{"compound": "calcium copper oxychloride", "space_group": "I4/mmm, #139", "method": "MACE-MPA-0 (machine-learned potential)", "atomic volume [Å³ per atom]": 17, "measured": "volume 15.99 Å³/atom (diffraction)"}